DFT results

sulvanite Cu3VS4 [P-43m] by DFT-LDA → V/N 18.0 A^3/atom; vs experimental value: volume = 19.59 Å³/atom (diffraction)
Gd(NO3)(OH)2 [P21] by PBE0 → V/N 10.3 A^3/atom; vs experimental value: volume = 10.11 Å³/atom (296 K, diffraction)
hexagonal NbSi$_{2}$ by PET-OMat (a learned potential that was trained on PBE), at its own relaxed structure and not DFT's → V/N 14.8 A^3/atom; vs experimental value: volume = 14.60 Å³/atom (diffraction)
hexagonal Mn5Si3 [P63/mcm] by r2SCAN0 → V/N 15.1 A^3/atom; vs experimental value: volume = 12.44 Å³/atom (diffraction)
h-MnYO$_{3}$ [P6$_{3}$cm] by PBE+U → V/N 12.9 A^3/atom; vs experimental value: volume = 12.49 Å³/atom (diffraction)
perovskite MgKF$_{3}$ by B3LYP → V/N 13.0 A^3/atom; vs experimental value: volume = 12.67 Å³/atom (diffraction)
C15 Co$_{2}$Nb by r2SCAN meta-GGA → V/N 13.0 A^3/atom; vs experimental value: volume = 12.95 Å³/atom (diffraction)
B20 AlPt by revPBE+D3 → V/N 14.1 A^3/atom
C15 ZrV2 [Fd-3m] by B3LYP → V/N 18.0 A^3/atom; vs experimental value: volume = 17.01 Å³/atom (diffraction)
Cu$_{2}$Cs$_{3}$I$_{5}$ [Pnma] by BEEF-vdW → V/N 47.3 A^3/atom; vs experimental value: volume = 42.57 Å³/atom (diffraction)
Sn$_{3}$CdCs$_{2}$Se$_{8}$ [P2$_{1}$2$_{1}$2$_{1}$] by PBE0 → V/N 37.0 A^3/atom; vs experimental value: volume = 33.44 Å³/atom (293 K, diffraction)
CaAl4O7 [C2/c] by DFT (PBE) → V/N 12.8 A^3/atom; vs experimental value: volume = 12.40 Å³/atom (diffraction)
TiRu$_{2}$Ge [Fm$\bar{3}$m] by r2SCAN meta-GGA → V/N 13.8 A^3/atom
LaOBr [P4/nmm] by MS2 → V/N 21.5 A^3/atom; vs experimental value: volume = 21.07 Å³/atom (diffraction)
YbAgGe [P-62m] by vdW-DF-cx → V/N 20.0 A^3/atom; vs experimental value: volume = 19.81 Å³/atom (diffraction)
Sn$_{2}$Ga$_{2}$S$_{5}$ [Pna2$_{1}$] by rVV10 → V/N 24.4 A^3/atom; vs experimental value: volume = 23.33 Å³/atom (diffraction)